compound & space group & measured & functional & result \\
\hline
ε-titanium hydride & I4/mmm & - & DFT (r2SCAN) & maximum phonon frequency ω$_{max}$ at the Gamma point (no NAC) 1411 cm⁻¹; minimum optical vibrational frequency 1086 cm⁻¹; hydrogen vibration frequency with the remaining atoms frozen 1226 cm⁻¹ \\
tetragonal AlBiCl$_{4}$Se & I$\bar{4}$ & - & r2SCAN+rVV10 & maximum phonon frequency ω$_{max}$ at the Gamma point (no NAC) 520 cm⁻¹; wavenumber of the most intense Raman band in the 120–400 cm⁻¹ region 194 cm⁻¹; differential Raman cross-section per unit volume of the most intense peak between 120 and 400 cm⁻¹ 300.9 10⁻⁹ per cm and steradian; differential Raman cross-section per unit volume summed over all non-LO lines between 120 and 400 cm⁻¹ 1130.2 10⁻⁹ per cm and steradian; area of the most intense Raman band in the 120–400 cm⁻¹ range as a percentage of the full-spectrum area 11 % \\
monoclinic LiN$_{3}$ (lithium azide) & C2/m & highest zone-centre phonon 2092 cm⁻¹ (infrared-active asymmetric azide stretch) & DFT (r2SCAN) & maximum phonon frequency ω$_{max}$ at the Gamma point (no NAC) 2215 cm⁻¹; wavenumber of the most intense Raman band in the 120–400 cm⁻¹ region 181 cm⁻¹; differential Raman cross-section per unit volume of the most intense peak between 120 and 400 cm⁻¹ 278.5 10⁻⁹ per cm and steradian; differential Raman cross-section per unit volume summed over all non-LO lines between 120 and 400 cm⁻¹ 278.5 10⁻⁹ per cm and steradian; area of the most intense Raman band in the 120–400 cm⁻¹ range as a percentage of the full-spectrum area 30 % \\
Cs2Ti2O5 & C2/m & - & DFT (r2SCAN) & maximum phonon frequency ω$_{max}$ at the Gamma point (no NAC) 884 cm⁻¹; wavenumber of the most intense Raman band in the 120–400 cm⁻¹ region 269 cm⁻¹; differential Raman cross-section per unit volume of the most intense peak between 120 and 400 cm⁻¹ 194.3 10⁻⁹ per cm and steradian; differential Raman cross-section per unit volume summed over all non-LO lines between 120 and 400 cm⁻¹ 458.4 10⁻⁹ per cm and steradian; area of the most intense Raman band in the 120–400 cm⁻¹ range as a percentage of the full-spectrum area 20 % \\
orthorhombic ZnSeO$_{3}$ (zinc selenite) & Pnma & - & DFT (r2SCAN) & maximum phonon frequency ω$_{max}$ at the Gamma point (no NAC) 785 cm⁻¹; wavenumber of the most intense Raman band in the 700–1400 cm⁻¹ region 750 cm⁻¹; differential Raman cross-section per unit volume of the most intense peak between 700 and 1400 cm⁻¹ 705.9 10⁻⁹ per cm and steradian; differential Raman cross-section per unit volume summed over all non-LO lines between 700 and 1400 cm⁻¹ 730.3 10⁻⁹ per cm and steradian; area of the most intense Raman band in the 700–1400 cm⁻¹ range as a percentage of the full-spectrum area 54 % \\
tetragonal Ba$_{3}$ClGaS$_{4}$ & I4/mcm & - & r2SCAN+rVV10 & maximum phonon frequency ω$_{max}$ at the Gamma point (no NAC) 364 cm⁻¹; wavenumber of the most intense Raman band in the 120–400 cm⁻¹ region 363 cm⁻¹; differential Raman cross-section per unit volume of the most intense peak between 120 and 400 cm⁻¹ 185.6 10⁻⁹ per cm and steradian; differential Raman cross-section per unit volume summed over all non-LO lines between 120 and 400 cm⁻¹ 449.2 10⁻⁹ per cm and steradian; area of the most intense Raman band in the 120–400 cm⁻¹ range as a percentage of the full-spectrum area 36 % \\
rhombohedral Cl$_{6}$SbSc & R3 & - & r2SCAN+rVV10 & maximum phonon frequency ω$_{max}$ at the Gamma point (no NAC) 312 cm⁻¹; wavenumber of the most intense Raman band in the 120–400 cm⁻¹ region 248 cm⁻¹; differential Raman cross-section per unit volume of the most intense peak between 120 and 400 cm⁻¹ 151.2 10⁻⁹ per cm and steradian; differential Raman cross-section per unit volume summed over all non-LO lines between 120 and 400 cm⁻¹ 638.1 10⁻⁹ per cm and steradian; contribution of the strongest Raman mode between 120 and 400 cm⁻¹ to the total peak area above 50 cm⁻¹ (without longitudinal optical modes) 17 % \\
trigonal potassium magnesium iridium hydride (K$_{3}$MgIrH$_{6}$) & P312 & - & DFT (r2SCAN) & maximum phonon frequency ω$_{max}$ at the Gamma point (no NAC) 2129 cm⁻¹; minimum optical vibrational frequency 20 cm⁻¹; frequency of H vibrating in phase with its periodic images 1298 cm⁻¹ \\